Computed values

SrCsI3 (Cm, No. 8) / LDA / volume per atom 48.0 Å³ per atom
HgCoPb2O4 (P4/mmm, No. 123) / PET-OMat-S (machine-learned potential) / volume per atom 19.1 Å³ per atom
AlGa3Sb4 (Cm, No. 8), ordering with Cm symmetry, 46% of pairs unlike / PET-OMAD-S (machine-learned potential) / volume per atom 28.7 Å³ per atom
TiTaCoAl3 (Amm2), +1.5% biaxial strain in the (010) plane / vdW-DF-cx / volume per atom 15.0 Å³ per atom
TiSnO4 (I41md, No. 109) / MACE-MPA-0 (machine-learned potential) / volume per atom 11.6 Å³ per atom
rutile GeO2 / PET-MAD-S 1.6 (machine-learned potential) / volume per atom 9.3 Å³ per atom; vs lab value: volume = 9.23 Å³/atom (diffraction)
SnCu2MgSe4 (C2/m, No. 12) / GGA-PBE / volume per atom 21.1 Å³ per atom
Zn2NiTi (P4/mmm, No. 123) / GGA-PBEsol / volume per atom 13.2 Å³ per atom
Al8O8TeSe3 (C2/m), at 5 GPa / GGA-PBEsol / volume per atom 14.8 Å³ per atom
ZrO2 (P42/nmc), +3% biaxial strain in the (110) plane / PET-OMat-S (machine-learned potential) / volume per atom 12.1 Å³ per atom; vs lab value: unstrained ZrO2 (P42/nmc): volume = 11.13 Å³/atom (diffraction)
In2SeS (P63mc, No. 186) / PET-OMat-S+D3(BJ) (machine-learned potential) / volume per atom 27.9 Å³ per atom
TiFe (Pm-3m) / r²SCAN / volume per atom 12.7 Å³ per atom; vs lab value: volume = 13.18 Å³/atom (diffraction)
Al3Y2Sc3N8 (Cm, No. 8), -0.8% (010) biaxial strain / r²SCAN / volume per atom 11.3 Å³ per atom
MnLi2N2 (P-3m1, No. 164), +1.5% uniaxial deformation along [1-100] / r²SCAN / volume per atom 8.3 Å³ per atom
Sc2O3 (R3m, No. 160), -1.2% uniaxial deformation along [11-20] / GGA-PBE / volume per atom 12.5 Å³ per atom; vs lab value: unstrained Sc2O3 (Ia-3): volume = 11.80 Å³/atom (diffraction)
Cr7Ru6C8 (P6/m) / GGA-PBE / volume per atom 10.5 Å³ per atom